DFT results

ordered ScGa0.5Al0.5O3 (space group P-6m2), +2.4% uniaxial strain along [11-20] by MACE-MPA-0 (machine-learned potential) -> cell volume per atom 11.1 A^3/atom
CuAu-ordered Ga0.5Al0.5As (space group P-4m2) by PET-OMat-S (machine-learned potential) -> cell volume per atom 23.7 A^3/atom
ordered ZrGe0.5Si0.5O4 (space group Cmm2) by SevenNet-l3i5 (machine-learned potential) (remark: without LO-TO splitting) -> highest phonon wavenumber at q = 0 (without LO–TO splitting) 806 cm^-1
ordered W0.5Mo0.5Se2 (space group P-6m2), on the lattice of WMoS4 by rev-vdW-DF2 -> calculated band gap 0.56 eV [experiment: W0.5Mo0.5Se2 (monolayer, P63/mmc): optical gap = 1.57 eV (monolayer, 300 K, photoluminescence)]
magnesium silicon nitride (space group P3m1) by HSE06+D3(BJ) -> calculated band gap 2.87 eV [experiment: MgSiN2 (wurtzite-type superstructure, orthorhombic, Pna21): band gap = 5.6 eV (powder, X-ray absorption and emission spectroscopy)]
Pt3S2Se4 (space group C2/m), -1.6% uniaxial strain along [010] by rev-vdW-DF2 -> lattice parameter a 12.19 Å, length of lattice vector b 3.649 Å, lattice parameter c 8.191 Å, D_calc 8.851 g/cm^3, average nearest-neighbor distance 2.460 Å, shortest center-to-vertex distance in the S coordination polyhedron 2.409 Å
C5Nb2Ta2Ti (space group Cm), -2.4% biaxial strain in the (010) plane by PET-OMAD-S (machine-learned potential) -> E_strain 21.18 meV/atom, ⟨σ_∥⟩ (tension positive) -13.70 GPa
delta-tungsten mononitride (space group P-6m2), +0.8% uniaxial strain along [1-100] by AM05 -> average DOS within approximately ±0.2 eV of the Fermi level 0.513 states/eV per atom, mean Fermi velocity ⟨v_F⟩ 7.042 10⁵ m/s
ordered Zr0.5Ti0.5S3, sheet, +4.5% biaxial strain in its plane by HSE06 hybrid DFT -> calculated minimum vertical band gap 1.698 eV
CrMoN2 (space group P-3m1), P-3m1 order with 62% unlike pairs by MACE-MPA-0 (machine-learned potential) (remark: doubtful: the cells may differ in a second way, such as a distortion that only some of them made, so their differences needn't come from the stated change) -> ΔE_f -0.43 eV/atom
Ba2LiOsO6 (space group Fm-3m), +0.75% biaxial strain in the (111) plane by GGA-PBEsol (remark: doubtful: the smearing may have much effect on the result) -> largest on-site spin moment 0.000 μ_B
ordered W0.5Mo0.5N (space group Pmm2), +1.5% uniaxial strain along [010] by DFT-LDA -> average DOS within approximately ±0.2 eV of the Fermi level 0.521 states/eV per atom, mean Fermi velocity ⟨v_F⟩ 5.293 10⁵ m/s